{"formula": "zinc telluride", "sg": "P6₃mc", "xc": "PBE", "calculated density [g/cm3]": 5.422, "average nearest-neighbor distance ⟨dNN⟩ [Å]": 2.675, "lattice constant a [Å]": 4.367, "c-axis length [Å]": 14.32, "average of the 4 shortest interatomic distances from the Te site [Å]": 2.678, "measured": "ZnTe (F-43m): density 5.64 g/cm³ (300 K)"}
{"formula": "sodium tetrathiotantalate", "sg": "I-43m", "xc": "r2SCAN", "calculated density [g/cm3]": 3.445, "average nearest-neighbor distance ⟨dNN⟩ [Å]": 2.523, "lattice constant a [Å]": 7.144, "average of the 4 shortest interatomic distances from the Ta site [Å]": 2.283}
{"formula": "ZrWN2", "sg": "R-3m", "xc": "PBE", "calculated density [g/cm3]": 11.34, "average nearest-neighbor distance ⟨dNN⟩ [Å]": 2.216, "lattice constant a [Å]": 3.186, "c-axis length [Å]": 15.14, "average of the 6 shortest interatomic distances from the Zr site [Å]": 2.261}
{"formula": "Pb3Ge2Sn", "sg": "P3m1", "xc": "PBE", "calculated density [g/cm3]": 6.883, "average nearest-neighbor distance ⟨dNN⟩ [Å]": 2.811, "lattice constant a [Å]": 4.603, "c-axis length [Å]": 11.64, "average of the 4 shortest interatomic distances from the Pb site [Å]": 2.908}
{"formula": "half-Heusler TiNiSi", "xc": "PBE", "calculated density [g/cm3]": 5.162, "average nearest-neighbor distance ⟨dNN⟩ [Å]": 2.414, "lattice constant a [Å]": 5.575, "average of the 4 shortest interatomic distances from the Ti site [Å]": 2.414}
{"formula": "Li₄SbVO₆", "sg": "C2", "xc": "PBE", "calculated density [g/cm3]": 4.258, "average nearest-neighbor distance ⟨dNN⟩ [Å]": 2.040, "lattice constant a [Å]": 5.271, "lattice constant b [Å]": 8.987, "c-axis length [Å]": 5.208, "cell angle beta (conventional cell) [°]": 110.4}
{"formula": "Ga5InP6", "sg": "P3m1", "xc": "r2SCAN", "calculated density [g/cm3]": 4.254, "average nearest-neighbor distance ⟨dNN⟩ [Å]": 2.369, "lattice constant a [Å]": 3.906, "c-axis length [Å]": 19.18, "average of the 4 shortest interatomic distances from the P site [Å]": 2.395}
{"formula": "orthorhombic lanthanum tantalate", "xc": "PBEsol", "calculated density [g/cm3]": 7.865, "average nearest-neighbor distance ⟨dNN⟩ [Å]": 2.021, "lattice constant a [Å]": 3.945, "lattice constant b [Å]": 14.68, "c-axis length [Å]": 5.600, "average of the 7 shortest interatomic distances from the La site [Å]": 2.513, "measured": "a = 3.946, b = 14.706, c = 5.664 Å (diffraction, on the paper's own axes)"}
{"formula": "GaB3As4", "sg": "P3m1", "xc": "PBEsol", "calculated density [g/cm3]": 5.375, "average nearest-neighbor distance ⟨dNN⟩ [Å]": 2.114, "lattice constant a [Å]": 3.488, "c-axis length [Å]": 11.79, "average of the 4 shortest interatomic distances from the B site [Å]": 2.111}
{"formula": "InBAsBi", "sg": "R3m", "xc": "PBE+D3(BJ)", "calculated density [g/cm3]": 7.765, "average nearest-neighbor distance ⟨dNN⟩ [Å]": 2.334, "lattice constant a [Å]": 3.354, "c-axis length [Å]": 26.98, "average distance from the Bi site to the atoms in its nearest-neighbour shell [Å]": 2.456}
{"formula": "TlGaSSe", "sg": "P4/mmm", "xc": "PBE", "calculated density [g/cm3]": 6.797, "average nearest-neighbor distance ⟨dNN⟩ [Å]": 2.812, "lattice constant a [Å]": 3.977, "c-axis length [Å]": 5.948, "average of the 6 shortest interatomic distances from the Ga site [Å]": 2.866}
{"formula": "LaSc₂Ga₃N₆", "sg": "P3m1", "xc": "PBEsol", "calculated density [g/cm3]": 6.421, "average nearest-neighbor distance ⟨dNN⟩ [Å]": 2.209, "lattice constant a [Å]": 3.180, "c-axis length [Å]": 15.42, "average of the 6 shortest interatomic distances from the La site [Å]": 2.475}
{"formula": "wurtzite indium(III) antimonide", "case": "initial space group Cmc21", "xc": "r2SCAN", "calculated density [g/cm3]": 5.570, "average nearest-neighbor distance ⟨dNN⟩ [Å]": 2.838, "lattice constant a [Å]": 4.625, "c-axis length [Å]": 7.614, "minimum nearest-neighbour distance for In [Å]": 2.838, "measured": "InSb (P63mc): a = 4.571, c = 7.522 Å (nanostructure, X-ray diffraction); InSb (cubic -43m, F-43m): density 5770 kg/m³"}
{"formula": "Y₂SrTiO₆", "sg": "R32", "xc": "PBEsol", "calculated density [g/cm3]": 4.686, "average nearest-neighbor distance ⟨dNN⟩ [Å]": 2.021, "lattice constant a [Å]": 5.807, "c-axis length [Å]": 14.90, "average of the 3 shortest interatomic distances from the Sr site [Å]": 2.322}
{"formula": "Co₂Pd", "sg": "I4/mcm", "xc": "PBEsol", "calculated density [g/cm3]": 9.387, "average nearest-neighbor distance ⟨dNN⟩ [Å]": 2.270, "lattice constant a [Å]": 5.637, "c-axis length [Å]": 4.995, "average of the 10 shortest interatomic distances from the Pd site [Å]": 2.518}
{"formula": "ordered RuGe₀.₅Si₀.₅", "sg": "Pmn2₁", "xc": "PBEsol", "calculated density [g/cm3]": 9.058, "average nearest-neighbor distance ⟨dNN⟩ [Å]": 2.454, "lattice constant a [Å]": 2.975, "lattice constant b [Å]": 5.861, "c-axis length [Å]": 6.370, "average of the 10 shortest interatomic distances from the Ru site [Å]": 2.658}
{"formula": "Sn2S2SeTe", "sg": "P3m1", "case": "P3m1 order with 20% unlike pairs", "xc": "PBE+D3(BJ)", "calculated density [g/cm3]": 5.588, "average nearest-neighbor distance ⟨dNN⟩ [Å]": 2.698, "lattice constant a [Å]": 3.797, "c-axis length [Å]": 24.19}